compound  symmetry  system  functional  remark  result  expt.
IrCoNi2Al4  R-3m  neutral Co-on-Ni antisite, 32-atom cell  r²SCAN  -  maximum host-atom displacement 0.026 Å  -
SrBeAsH  No. 129  neutral interstitial O atom (Oᵢ), 32-atom cell, from the pure elements  MACE-MPA-0 (machine-learned potential)  -  defect formation enthalpy ΔHf -3.74 eV  -
Ga₆P₅As(10-10) slab  No. 157  11.6 Å film  HSE06  -  surface formation energy 0.74 J/m2  -
In₅AlN₄As₂  No. 156  neutral missing N atom (VN) (site 1 of 4), 36-atom cell  WC  -  near-Fermi-level density of states (DOS, window half-width ≈ 0.4 eV) 0.216 states/eV per atom  -
SrMg₆Al₂  No. 123  -  MS-B86bl  -  computed bandgap energy 0.00 eV  -
Mo₂SSeTe₂  No. 1  Sb substituting for Se (SbSe), 1 in 6  r2SCAN+rVV10  -  ΔE_sub 1.98 eV  -
Sn₃Si₅  No. 42  P substituting for Si (PSi) (site 3 of 3), 1 in 20  r²SCAN  -  computed largest spacing between adjacent energy levels near the Fermi level 0.257 eV; computed electronic gap between occupied and empty levels 0.000 eV  -
Hf5S8Se2  P3m1  Te substituting for Se (site 1 of 2), 1 in 6  M08-HX  -  computed largest spacing between adjacent energy levels near the Fermi level 3.167 eV; computed electronic gap between occupied and empty levels 3.167 eV  undoped HfS1.6Se0.4 (alloy, P-3m1): band gap = 1.73 eV (300 K, optical absorption edge)
Ca2Pd2In  C2/c  -  PET-OMAD-S (machine-learned potential)  -  bulk modulus B0 63 GPa  -
Sr₃PbTe₄(110) slab  No. 123  9.8 Å film  r2SCAN+rVV10  -  surface formation energy 0.42 J/m2  -
HfRuPtSi₂(100) slab  No. 119  5.9 Å film  r2SCAN+rVV10+SOC  -  computed bandgap energy 0.00 eV  -
TaMo₃Se₈  No. 44  Bi substituting for Mo (BiMo) (site 2 of 2), 1 in 6  r²SCAN  doubtful: it includes the strain energy of another functional's geometry  ΔE_sub 4.74 eV  -
CaAg₂SnS₄(100) slab  No. 121  9.2 Å film  HSE06  -  computed direct gap Eg,dir 2.513 eV  -
K₂W₂O₇  No. 14  -  LDA  -  computed bandgap energy 2.07 eV  -
CaFeO₂Cl  No. 12  -  PBEsol  -  computed bandgap energy 0.00 eV  -
Ga₂AlSb₃  No. 8  Si substituting for Al (SiAl) (site 2 of 2), 25% Si  r²SCAN  -  computed largest spacing between adjacent energy levels near the Fermi level 0.392 eV; computed electronic gap between occupied and empty levels 0.000 eV  -